| formula | symmetry | system | functional | remark | result | expt. |
|---|---|---|---|---|---|---|
| C3H5N9 | P-1, No. 2 | under biaxial strain of +3% in the (001) plane, other dimensions fixed | r²SCAN+D3(BJ)-ATM | - | orientationally averaged effective hole mass (harmonic average) 5.889 m_0; strain energy 2.645 meV/atom; average in-plane stress (tensile positive) 1.284 GPa | - |
| Cr2SrKRbO8 | R3m, No. 160 | ε_biax = +4.5% in the (0001) plane | HLE16 | doubtful | orientationally averaged effective hole mass (harmonic average) 5.483 m_0 | - |
| HgMg3S4 | P-43m, No. 215 | - | SCAN | - | orientationally averaged effective hole mass (harmonic average) 0.584 m_0 | - |
| GaInPAs | Pmm2, No. 25 | ε_biax = +1.6% in the (001) plane | DFT (PBEsol) | doubtful: the gap is so narrow that the bands may be inverted | orientationally averaged effective hole mass (harmonic average) 0.059 m_0 | - |
| PdSiS | Pca2_1, No. 29 | - | GLLB-SC | - | orientationally averaged effective hole mass (harmonic average) 0.378 m_0 | - |
| CsBaBi | P4/nmm | at 3 GPa | DFT-LDA | - | orientationally averaged effective hole mass (harmonic average) 0.602 m_0 | - |
| BiK3As6Se12 | P-3, No. 147 | uniaxially strained by -1% along [1-100] | DFT (PBEsol) | doubtful | orientationally averaged effective hole mass (harmonic average) 1.318 m_0 | - |
| Ag2MgGeSe4 | P1, No. 1 | - | MS1 | - | orientationally averaged effective hole mass (harmonic average) 0.323 m_0; optical transition energy (median) 4.316 eV | - |
| C3H6MoN2O6 | P2_1/m, No. 11 | under 4.5 GPa | rVV10 | doubtful | orientationally averaged effective hole mass (harmonic average) 2.643 m_0 | - |
| vacancy-ordered double perovskite cesium hexachloroplatinate | - | +1.6% strain along the [110] axis, no transverse cell relaxation | hybrid DFT (HSE06) | doubtful | orientationally averaged effective hole mass (harmonic average) 3.776 m_0 | - |
| cinnabar (HgS) | P3221 | at 1 GPa | TPSS | - | orientationally averaged effective hole mass (harmonic average) 1.148 m_0 | - |
| SOI2 | P2_1/m, No. 11 | lattice fixed to that of SOBr2 | rev-vdW-DF2 | - | orientationally averaged effective hole mass (harmonic average) 0.435 m_0 | - |
| Sn5Ge3O8 | I4mm | - | DFT-LDA | - | orientationally averaged effective hole mass (harmonic average) 1.147 m_0 | - |
| PtLa4O8 | Cmmm, No. 65 | under 3 GPa | DFT (r2SCAN) | doubtful | orientationally averaged effective hole mass (harmonic average) 8.576 m_0 | - |
| phenacite-type germanium nitride | - | [1-100], [11-20] shear strain component = +2.4% | DFT (PBEsol) | doubtful: two programs disagree under PBEsol | orientationally averaged effective hole mass (harmonic average) 6.165 m_0 | - |
| BaSbTe2F | P2_1/c, No. 14 | - | rVV10 | - | orientationally averaged effective hole mass (harmonic average) 1.504 m_0; isotropic shear modulus μ (Hill approximation) 11.51 GPa; VRH Young's modulus 29.98 GPa; Poisson's ratio from the Hill-averaged bulk and shear moduli 0.303 | - |
| USc6O12 | R-3, No. 148 | - | DFT-LDA | - | orientationally averaged effective hole mass (harmonic average) 2.116 m_0 | - |
| δ-gallium selenide | - | - | GAM | - | orientationally averaged effective hole mass (harmonic average) 0.280 m_0 | GaSe (P63mc): hole mass = 1.17 m_e (film, 3 layers, in the basal plane, room-temperature ARPES) |
| AuK3Cs2O2Te | P-4m2, No. 115 | lattice fixed to that of K3Rb2AuO2Te | DFT-LDA | doubtful | orientationally averaged effective hole mass (harmonic average) 1.176 m_0 | - |
| InCuSiTe4 | I-4, No. 82 | - | DFT (r2SCAN) | - | orientationally averaged effective hole mass (harmonic average) 0.281 m_0; isotropic shear modulus μ (Hill approximation) 17.56 GPa; VRH Young's modulus 44.48 GPa; elastic constant C11 49.49 GPa; elastic constant C12 16.59 GPa | - |
| Ga2AlN3 | P-3m1, No. 164 | - | rev-vdW-DF2 | - | orientationally averaged effective hole mass (harmonic average) 2.180 m_0 | - |
| Na4KI5 | Immm, No. 71 | - | AM05 | - | orientationally averaged effective hole mass (harmonic average) 0.895 m_0 | - |
| Al2YIn2N5 | I-4m2, No. 119 | - | DFT (PBEsol) | - | orientationally averaged effective hole mass (harmonic average) 0.749 m_0 | - |
| B7As3Sb4 | R3, No. 146 | - | DFT (PBEsol) | - | orientationally averaged effective hole mass (harmonic average) 0.226 m_0 | - |
| tungsten diselenide | P-6m2, No. 187 | ε_biax = -3% in the (0001) plane | GFN1-xTB (tight binding) | doubtful: it relaxed to a cell whose proportions differ from the given one's by over 8% | orientationally averaged effective hole mass (harmonic average) 1.087 m_0; strain energy 22.83 meV/atom; average in-plane stress (tensile positive) -6.633 GPa | WSe2 (monolayer, P63/mmc): hole mass = 0.45 m_e (monolayer, temperature dependence of Shubnikov-de Haas oscillation amplitude) |
| Zn2CaS3 | C2/m, No. 12 | - | DFT (r2SCAN) | - | orientationally averaged effective hole mass (harmonic average) 0.549 m_0 | - |
| MoMg2O5 | Cmcm, No. 63 | under 5 GPa | TASK | - | orientationally averaged effective hole mass (harmonic average) 1.691 m_0 | - |
| C14H8O2 | P2_1/c, No. 14 | - | HSE06+D3 | doubtful | orientationally averaged effective hole mass (harmonic average) 2.825 m_0 | - |
| defect chalcopyrite cadmium aluminum selenide | I-4, No. 82 | ε_biax = +0.8% in the (001) plane | DFT-LDA | doubtful | orientationally averaged effective hole mass (harmonic average) 0.375 m_0 | - |
| YLu2TaO7 | Cmcm | - | DFT (PBEsol) | - | orientationally averaged effective hole mass (harmonic average) 1.613 m_0 | - |
| CrSnInCl6 | P3, No. 143 | - | hybrid DFT (HSE06) | doubtful | orientationally averaged effective hole mass (harmonic average) 2.107 m_0 | - |
| 4H-GeC | P63mc | -4.5% uniaxial strain along [0001] | DFT-LDA | - | orientationally averaged effective hole mass (harmonic average) 0.407 m_0 | - |